Simulation summary

Task: estimate the AM05 result for chalcopyrite silver indium selenide (I4̄2d, No. 122).
Answer: E_form -0.39 eV/atom
In the lab, AgInSe2 (I-42d) shows a formation enthalpy of -241.8 kJ/mol.

Q: What does HSE06+D3 give for TiAu₂ (I4/mmm, No. 139)?
A: The E_form is -0.48 eV/atom.

Task: estimate the vdW-DF2 result for CsCuZrS₃ (Cmcm, No. 63).
Answer: E_form -1.41 eV/atom

Q: What does DFT-PBE give for aluminium iodide (P2₁/c, No. 14)?
A: The E_form is -0.68 eV/atom.
In the lab, AlI3 (P21/c) shows a formation enthalpy of -310 kJ/mol (298 K).

Task: estimate the DFT-r2SCAN result for α-lanthanum sesquisulfide.
Answer: E_form -2.52 eV/atom
As measured, it has a formation enthalpy of -1184.1 kJ/mol (rhomb, 298 K).

Task: estimate the r2SCANh result for Cu4O3 (I41/amd).
Answer: E_form -0.70 eV/atom

Q: What does DFT-HSE06 give for Sc2Co (I4/mcm)?
A: The E_form is -0.10 eV/atom.
In the lab, it shows a formation enthalpy of -80.2 kJ/mol (give or take 0.02, by direct synthesis calorimetry).

Task: estimate the DFT (LDA) result for fluorite-type CoSi2 (Fm-3m).
Answer: E_form -0.62 eV/atom
Experiment gives CoSi2 (Fm-3m) a formation enthalpy of -102.9 kJ/mol.

Q: What does rev-vdW-DF2 give for B1 lithium chloride?
A: The E_form is -2.00 eV/atom.
Experiment gives it a formation enthalpy of -408 kJ/mol (cubic).

Q: What does PBE+U give for tungsten hexachloride (R3̄, No. 148)?
A: The E_form is -0.92 eV/atom.
Measurements on WCl6 (R-3) find a formation enthalpy of -602.5 kJ/mol, or -0.8921 eV/atom (298 K).

Q: What does LAK give for ceria (cerium dioxide)?
A: The E_form is -3.71 eV/atom.
In the lab, it shows a formation enthalpy of -3.7622 eV/atom (298 K).

Task: estimate the PET-OMat (a learned potential that was trained on PBE), at its own relaxed structure and not DFT's result for Pt₅Se₄ (P2₁/c, No. 14).
Answer: E_form -0.31 eV/atom
Experimentally, it has a formation enthalpy of -265.4 kJ/mol (298 K).